Within GFN1-xTB (tight binding), zinc-blende GaAs (F-43m) (+3% uniaxial strain along [001]) is found to have a volume of 24.3 A^3/atom. When unstrained GaAs (F-43m) is measured, the volume is 22.59 Å³/atom (diffraction).
Within optPBE-vdW, InGa3Te4I4 (P1, No. 1) is found to have a volume of 38.8 A^3/atom.
the zinc telluride ZnTe (-1.5% biaxial strain in the (001) plane) was studied in bond-order (force field), where its volume equals 27.1 A^3/atom. As measured, unstrained ZnTe (F-43m) has a volume of 28.08 Å³/atom (diffraction).
Sr2IrO3 (Immm) was studied in DFT-r2SCAN, where its lowest optical phonon frequency at Γ (imaginary shown as negative) equals 114.7 1/cm.
LaPdGe2Si (I4mm, No. 107) (+2% biaxial strain in the (100) plane) was studied in DFT-HSE06, where its calculated band gap equals 0.00 eV.
Within HSE12s, the palladium germanide PdGe (P2_13, No. 198) (at 10 GPa) is found to have a calculated band gap of 0.00 eV.
Ti6PtTe2 (P-62m) was studied in SCAN, where its calculated band gap equals 0.00 eV.
Within r2SCAN+D3(BJ)-ATM+SOC, the zirconium tungsten silicide ZrWSi (P-62m, No. 189) is found to have a volume of 16.6 A^3/atom.
intermetallic Sn4Pb (I4/m, No. 87) was studied in WC (remark: doubtful), where its N(E) within ~0.4 eV of EF equals 0.458 states/eV per atom.
ordered Sn0.5Ge0.25Si0.25 (Pmm2, No. 25) (-2.25% uniaxial strain along [010]) was studied in rMS-RPBEl, where its N(E) within ~0.2 eV of EF equals 0.046 states/eV per atom, its strain energy per atom equals 5.133 meV/atom and its axial stress under uniaxial loading (tensile positive) equals -2.500 GPa.
Within DFT-PBEsol, CuHg2BSe2S2 (Pmn2_1, No. 31) is found to have a compression modulus of 72 GPa.
L10 TaIr was studied in DFT-PBEsol, where its ⟨ρλ⟩ (orientational average) equals 6.243 10⁻¹⁶ Ω m², its product of resistivity and electron mean free path in the ab plane equals 6.083 10⁻¹⁶ Ω m², its ρλ along the c-axis equals 6.588 10⁻¹⁶ Ω m², its Voigt-Reuss-Hill Poisson ratio ν_VRH equals 0.321, its polycrystalline P-wave velocity equals 4.821 km/s and its speed of sound (shear waves, polycrystal) equals 2.475 km/s.
SbAs3N4O4 (P1) was studied in DFT-PBEsol, where its conduction-band effective mass equals 0.52 m₀.
Within DFT-r2SCAN, intermetallic TaNbCu3Ti3 (P4mm, No. 99) is found to have a N(E) within ~0.2 eV of EF of 1.001 states/eV per atom.
Ca3SiO (Imma) (+1% biaxial strain in the (001) plane) was studied in DFT-HSE06, where its volume equals 21.1 A^3/atom. Experiment gives unstrained Ca3SiO (Pnma) a volume of 20.98 Å³/atom (diffraction).
intermetallic V3Mo2 (I4/mmm, No. 139) was studied in DFT-HSE06, where its calculated band gap equals 0.00 eV.
Li3Ga (Fm-3m) was studied in DFT-r2SCAN (remark: without LO-TO splitting), where its highest phonon wavenumber at q = 0 (without LO–TO splitting) equals 387 1/cm.
Hf4ZrN4 (I4/m) was studied in DFT-PBEsol, where its lowest optical phonon frequency at Γ (imaginary shown as negative) equals 128.7 1/cm.
Within DFT-PBEsol, intermetallic Au2Cu2Sn (I4mm, No. 107) is found to have a N(E) within ~0.2 eV of EF of 0.244 states/eV per atom.
Within optB86b-vdW, CdZnSn2Bi4 (I-4) (at 4.5 GPa) is found to have a N(E) within ~0.2 eV of EF of 0.090 states/eV per atom.
MgSiO3 (R32, No. 155) (at 4 GPa) was studied in PET-OMAD-S (machine-learned potential), where its average κL at 300 K equals 18.78 W m-1 K-1, its in-plane (⊥ c) lattice thermal conductivity at 300 K equals 16.25 W m-1 K-1, its κL along the c axis at 300 K equals 23.85 W m-1 K-1 and its directionally averaged lattice thermal conductivity at 300 K without isotope scattering equals 19.02 W m-1 K-1. As measured, MgSiO3 (enstatite, Pbca) at ambient pressure has a thermal conductivity of 4.34 W/(m K) (293 K) and a thermal conductivity of 4.47 W/(m K) (293 K).
Within DFT-HSE06, La6TeS12 (R-3, No. 148) is found to have a formation energy per atom of -1.84 eV atom⁻¹.
the lithium scandium nickel silicide LiScNiSi (F-43m, No. 216) (+2.4% biaxial strain in the (001) plane) was studied in DFT-r2SCAN, where its volume equals 13.5 A^3/atom.
Within DFT-HSE06, Ti2PdAl8 (P4/mmm) is found to have a N(E) within ~0.4 eV of EF of 0.372 states/eV per atom.